First-principles data

When RuVO3 (#161) is calculated with SevenNet-0 (machine-learned potential) (remark: not the ground state; doubtful: it relaxed to a cell whose proportions differ from the given one's by over 8%), the bulk modulus is 199 GPa.
When Hg3ZnTe4 (#115) is calculated with AM05, the bulk modulus is 42 GPa.
We ran SevenNet-l3i5 (machine-learned potential) on Ca3MnO4 (#123) (remark: not the ground state) and found that its bulk modulus is 111 GPa.
We ran PBE on In4SbAs3 (#215) and found that its bulk modulus is 46 GPa.
We ran PBEsol on Al4As3Sb (#38) and found that its bulk modulus is 66 GPa.
When cubic cesium lead bromide is calculated with r²SCAN, the bulk modulus is 21 GPa. Experiment gives CsPbBr3 (orange 3D perovskite, Pnma) a bulk modulus of 15 GPa (single crystal, high-pressure single-crystal XRD).
We ran PBE on GaBP2 (#115) and found that its bulk modulus is 110 GPa.
We ran PET-OMAD-S (machine-learned potential) on InAl2 (#139) and found that its bulk modulus is 57 GPa.
We ran LDA on ScGe2SbS5 (#156) and found that its bulk modulus is 57 GPa.
When HfNbN2 (P4/mmm) is calculated with PBE, the bulk modulus is 286 GPa.
We ran PET-OMat-S (machine-learned potential) on CoCu (#25) and found that its bulk modulus is 170 GPa.
We ran SevenNet-0 (machine-learned potential) on GeSc2Te4 (#66) and found that its bulk modulus is 39 GPa.